Calculated properties

Compound  Symmetry  Theory  r2SCAN electronic dielectric constant  measured
Be1 Li2 Nb2 O5  R3m  r2SCAN  7.20  -
Be2 S24 Zn23  Cm  r2SCAN  5.67  -
P8 Sn5 Zn2  P-42m  r2SCAN  11.42  -
SrCaSiO4  Pnma  r2SCAN  2.77  -
Ag1 Al1 Te2  I-42d  r2SCAN  7.61  -
Bi1 Na1 S2  I4$_1$/amd  r2SCAN  14.26  -
Ba7Sr6Cd(O2)14  P-1  r2SCAN  3.35  -
Ag3ZnO4  R-3m  r2SCAN  7.07  -
Ge1 Ir1 Ta1  F-43m  r2SCAN  16.47  -
Cs1 Se3 Ta1  Cmc2$_1$  r2SCAN  6.72  -
famatinite-type InGa$_3$N$_4$  -  r2SCAN  6.07  -
O6 V2 Zn1  Cmce  r2SCAN  4.48  -
YHfF7  P21  r2SCAN  2.19  -
Ag1 Al2 F8 Na1  Amm2  r2SCAN  2.03  -
Li1 O6 Sb1 Sn1 Zn1  R3  r2SCAN  4.07  -
Bi1 F5 O3 Zn3  P2$_1$/m  r2SCAN  3.89  -
Cd2 Mg1 S4 Zn1  I-4  r2SCAN  4.97  -
Al3 As4 Cd1 Li1  P-43m  r2SCAN  8.69  -
S5 Te1 W3  Cm  r2SCAN  11.19  -
La1 Na1 O6 Ti2  Cmcm  r2SCAN  5.81  -
high-temperature clinoenstatite (MgSiO$_3$)  C2/c  r2SCAN  2.68  MgSiO3 (Pbca): electronic permittivity 2.69 (along b, 60 K, polarised infrared reflectance)
InCrNbO7  Pca21  r2SCAN  4.48  -
α-Dy$_2$S$_3$  -  r2SCAN  7.24  Dy2S3 (γ, Th3P4-defect structure, I-43d): electronic permittivity 7.8
Cl4 Ga1 I5 Sn3  P-3  r2SCAN  4.99  -
C20 Si19  P31m  r2SCAN  6.64  -
H6 O11 Zr4  C2  r2SCAN  3.77  -
CuAl2VN4  I-42m  r2SCAN  8.98  -
Cl2 Cs2 Pd1 Rb2 Te2  Cmmm  r2SCAN  4.71  -
Ge2 O7 Pr2  Fd-3m  r2SCAN  4.41  -
monoclinic GaTe  -  r2SCAN  8.66  electronic permittivity 6.2
Be3 Po4 Zn1  P3m1  r2SCAN  8.74  -
Ca4 H8 N2  C2/m  r2SCAN  3.80  -